Computed values

Experiment gives unstrained Sn (beta-Sn, body-centred tetragonal, I41/amd) a highest zone-centre phonon of 125.1 cm⁻¹ (300 K, Raman scattering). Calculations on beta-tin (-3.6% uniaxial strain along [100]) with GGA-PBEsol (remark: without LO-TO splitting) yield a maximum zone-center phonon frequency (no LO-TO splitting) of 132 1/cm.
Calculations on ZnCdP4 (No. 7) (+4.5% shear strain between [010] and [001]) with GGA-PBEsol (remark: without LO-TO splitting) yield a maximum zone-center phonon frequency (no LO-TO splitting) of 466 1/cm.
With PET-OMAD-S (machine-learned potential), we obtain for Li2Be2PBi (No. 99) (remark: without LO-TO splitting) a maximum zone-center phonon frequency (no LO-TO splitting) of 498 1/cm.
With PET-OMat-S (machine-learned potential), we obtain for SrRu2SiP (I4mm) (remark: without LO-TO splitting) a maximum zone-center phonon frequency (no LO-TO splitting) of 378 1/cm.
Calculations on TaIrTiAl (F-43m) with GGA-PBEsol (remark: not the ground state; without LO-TO splitting) yield a maximum zone-center phonon frequency (no LO-TO splitting) of 315 1/cm.
With GGA-PBEsol, we obtain for BaCu2Te2 (No. 139) (remark: without LO-TO splitting) a maximum zone-center phonon frequency (no LO-TO splitting) of 143 1/cm.
With GGA-PBEsol, we obtain for Ag5Sn (No. 5) (remark: without LO-TO splitting) a maximum zone-center phonon frequency (no LO-TO splitting) of 167 1/cm.
Calculations on MnRh2Al3 (No. 123) with r²SCAN (remark: doubtful; without LO-TO splitting) yield a maximum zone-center phonon frequency (no LO-TO splitting) of 397 1/cm.
With PBEsol+D3(BJ), we obtain for In2Ga2PAs3 (No. 156) (remark: without LO-TO splitting) a maximum zone-center phonon frequency (no LO-TO splitting) of 334 1/cm.
With r²SCAN, we obtain for MgRuSn (No. 47) (on the lattice of MgRuGa) (remark: without LO-TO splitting) a maximum zone-center phonon frequency (no LO-TO splitting) of 373 1/cm.
Calculations on antiperovskite tetramanganese nitride (No. 221) with HSE (remark: without LO-TO splitting) yield a maximum zone-center phonon frequency (no LO-TO splitting) of 554 1/cm.
With r²SCAN, we obtain for Ga2Te5 (digallium pentatelluride) (No. 87) (remark: without LO-TO splitting) a maximum zone-center phonon frequency (no LO-TO splitting) of 236 1/cm.
With PET-OMat-S+D3(BJ) (machine-learned potential), we obtain for N2S3O2 (No. 15) (at 8 GPa) (remark: without LO-TO splitting) a maximum zone-center phonon frequency (no LO-TO splitting) of 1111 1/cm.
With PET-MAD-S 1.6+D3(BJ) (machine-learned potential), we obtain for K2AgCuTe2 (No. 187) (remark: without LO-TO splitting) a maximum zone-center phonon frequency (no LO-TO splitting) of 176 1/cm.
With GGA-PBEsol, we obtain for Fe3Ga (No. 71) (-1% uniaxial strain along [010]) (remark: without LO-TO splitting) a maximum zone-center phonon frequency (no LO-TO splitting) of 301 1/cm.
Calculations on Zr2MoAu (P4/mmm) with PET-MAD-S 1.6 (machine-learned potential) (remark: without LO-TO splitting) yield a maximum zone-center phonon frequency (no LO-TO splitting) of 219 1/cm.
Calculations on AgO2F6 (P-1) (at 1 GPa) with HSE06+D3(BJ) (remark: doubtful: the cell isn't fully relaxed; without LO-TO splitting) yield a maximum zone-center phonon frequency (no LO-TO splitting) of 2013 1/cm.
Calculations on Nb4AuSiC2 (No. 187) with PET-MAD-S 1.6 (machine-learned potential) (remark: without LO-TO splitting) yield a maximum zone-center phonon frequency (no LO-TO splitting) of 596 1/cm.
With PET-OMat-S (machine-learned potential), we obtain for Y2ZrRh3 (No. 164) (remark: without LO-TO splitting) a maximum zone-center phonon frequency (no LO-TO splitting) of 184 1/cm.
Calculations on BaV2PdO8 (P-3) (+2% biaxial strain in the (11-20) plane) with r²SCAN (remark: without LO-TO splitting) yield a maximum zone-center phonon frequency (no LO-TO splitting) of 938 1/cm.
Calculations on Ti2ZnSn (No. 139) with HSE (remark: without LO-TO splitting) yield a maximum zone-center phonon frequency (no LO-TO splitting) of 264 1/cm.
With GGA-PBEsol, we obtain for NaLuO2 (No. 194) (+2% uniaxial strain along [1-100]) (remark: without LO-TO splitting) a maximum zone-center phonon frequency (no LO-TO splitting) of 498 1/cm.
With GGA-PBEsol, we obtain for NaLa2C3O9F (No. 187) (remark: without LO-TO splitting) a maximum zone-center phonon frequency (no LO-TO splitting) of 1478 1/cm.
With HSE, we obtain for Ti2Cr (Cmcm) (remark: without LO-TO splitting) a maximum zone-center phonon frequency (no LO-TO splitting) of 325 1/cm.
Calculations on Mg2ZnHg3Se3Te3 (No. 8) with PET-MAD-S 1.6 (machine-learned potential) (remark: without LO-TO splitting) yield a maximum zone-center phonon frequency (no LO-TO splitting) of 249 1/cm.
With LDA, we obtain for YNi4Cu (No. 216) (remark: without LO-TO splitting) a maximum zone-center phonon frequency (no LO-TO splitting) of 372 1/cm.
With LDA, we obtain for MnNi2Al (No. 225) (remark: without LO-TO splitting) a maximum zone-center phonon frequency (no LO-TO splitting) of 334 1/cm.
Calculations on Pb2GeSn (R-3m) with HISS (remark: without LO-TO splitting) yield a maximum zone-center phonon frequency (no LO-TO splitting) of 248 1/cm.
With GGA-PBEsol, we obtain for FrLuSe2 (No. 194) (remark: without LO-TO splitting) a maximum zone-center phonon frequency (no LO-TO splitting) of 191 1/cm.
Calculations on MoPtAl2 (No. 123) with rev-vdW-DF2 (remark: without LO-TO splitting) yield a maximum zone-center phonon frequency (no LO-TO splitting) of 357 1/cm.
With r²SCAN, we obtain for InGaSb2 (No. 156) (remark: without LO-TO splitting) a maximum zone-center phonon frequency (no LO-TO splitting) of 212 1/cm.
With r²SCAN, we obtain for Sc2GeSe (No. 166) (+3.38% shear strain between [0001] and [1-100]) (remark: without LO-TO splitting) a maximum zone-center phonon frequency (no LO-TO splitting) of 264 1/cm.